{"formula": "HfZrCN", "sg": "P4/mmm", "xc": "r2SCAN", "bulk modulus [GPa]": 261}
{"formula": "Ru3Co3Ni", "sg": "R3m", "xc": "MACE-MPA-0 (machine-learned potential)", "bulk modulus [GPa]": 230}
{"formula": "RuVO4", "sg": "Cmmm", "xc": "SevenNet-0 (machine-learned potential)", "remark": "doubtful: it relaxed to a cell whose proportions differ from the given one's by over 8%", "bulk modulus [GPa]": 228}
{"formula": "ordered Hf0.25Ti0.75Si2", "sg": "Amm2", "xc": "PET-OMAD-S (machine-learned potential)", "bulk modulus [GPa]": 132}
{"formula": "rock-salt GeC", "xc": "GFN1-xTB (tight binding)", "bulk modulus [GPa]": 164}
{"formula": "ordered Hf0.25Zr0.75Si0.75Ge0.25", "sg": "Pm", "xc": "PET-OMat-S (machine-learned potential)", "bulk modulus [GPa]": 136}
{"formula": "ordered LiTa0.5Nb0.5O3", "sg": "P4mm", "xc": "SevenNet-l3i5+D3(BJ) (machine-learned potential)", "bulk modulus [GPa]": 130}
{"formula": "α-Ti", "sg": "P63/mmc", "xc": "PET-OMat-S (machine-learned potential)", "bulk modulus [GPa]": 108, "experimental value": "bulk modulus = 105.1 GPa (isothermal)"}
{"formula": "AgTaO3", "sg": "R-3c", "xc": "PET-MAD-S 1.6 (machine-learned potential)", "bulk modulus [GPa]": 200}
{"formula": "Na3As", "sg": "P63/mmc", "xc": "PBEsol", "bulk modulus [GPa]": 23, "experimental value": "bulk modulus = 24.5 GPa (α)"}
{"formula": "zinc-blende CdO", "xc": "PBEsol", "bulk modulus [GPa]": 105, "experimental value": "CdO (Fm-3m): bulk modulus = 147 GPa (powder, high-pressure X-ray diffraction)"}
{"formula": "W2MoN3", "sg": "P-6m2", "xc": "SevenNet-l3i5 (machine-learned potential)", "bulk modulus [GPa]": 377}
{"formula": "SnPd3", "sg": "Pm-3m", "case": "on the lattice of CoPd3", "xc": "PBEsol", "bulk modulus [GPa]": 351}
{"formula": "Ag5CuBi2", "sg": "Pmm2", "xc": "PET-MAD-S 1.6 (machine-learned potential)", "bulk modulus [GPa]": 76}
{"formula": "GaSBr", "sg": "Pmmn", "xc": "LDA", "bulk modulus [GPa]": 31}
{"formula": "ordered Al0.5Ga0.5P", "sg": "P3m1", "xc": "PET-OMat-S (machine-learned potential)", "bulk modulus [GPa]": 79}
{"formula": "ordered Sn0.2Ge0.2Si0.6", "sg": "R3m", "xc": "MACE-MPA-0 (machine-learned potential)", "bulk modulus [GPa]": 73}
{"formula": "ordered In0.4Ga0.2Al0.4Sb", "sg": "Imm2", "xc": "PET-OMat-S (machine-learned potential)", "bulk modulus [GPa]": 42}
{"formula": "In3GaSb4", "sg": "P-43m", "xc": "LDA", "bulk modulus [GPa]": 49}
{"formula": "W3Ag", "sg": "P2/m", "xc": "EAM (force field)", "bulk modulus [GPa]": 249}
{"formula": "Al2NP", "sg": "P-4m2", "xc": "r2SCAN", "bulk modulus [GPa]": 130}
{"formula": "Ga5BP6", "sg": "Cm", "xc": "PET-MAD-S 1.6 (machine-learned potential)", "bulk modulus [GPa]": 89}
{"formula": "V", "sg": "Im-3m", "xc": "MACE-MPA-0 (machine-learned potential)", "bulk modulus [GPa]": 185, "experimental value": "bulk modulus = 158.9 GPa (X-ray diffraction in a diamond anvil cell)"}
{"formula": "Co2NiAg", "sg": "I4/mmm", "xc": "EAM (force field)", "bulk modulus [GPa]": 147}
{"formula": "β-H2NiO2", "xc": "vdW-DF-C09", "bulk modulus [GPa]": 87, "experimental value": "bulk modulus = 88 GPa"}
{"formula": "ordered In0.5Ga0.5As", "sg": "P3m1", "xc": "PBE", "bulk modulus [GPa]": 52}
{"formula": "ordered CdS0.5Se0.5", "sg": "R-3m", "xc": "MACE-MPA-0 (machine-learned potential)", "bulk modulus [GPa]": 64}
{"formula": "YHg", "sg": "Pm-3m", "case": "on the lattice of CaHg", "xc": "MACE-MPA-0 (machine-learned potential)", "bulk modulus [GPa]": 46}
{"formula": "SrFeO2", "sg": "P4/mmm", "xc": "PBEsol", "bulk modulus [GPa]": 114}
{"formula": "NiCu7", "sg": "Fm-3m", "xc": "PET-OMat-S (machine-learned potential)", "bulk modulus [GPa]": 152}
{"formula": "ordered AlTe0.5Se0.5", "sg": "P63mc", "xc": "rev-vdW-DF2", "bulk modulus [GPa]": 27}
{"formula": "trigonal Te", "sg": "P3121", "xc": "PBE", "remark": "doubtful", "bulk modulus [GPa]": 24, "experimental value": "bulk modulus = 24 GPa"}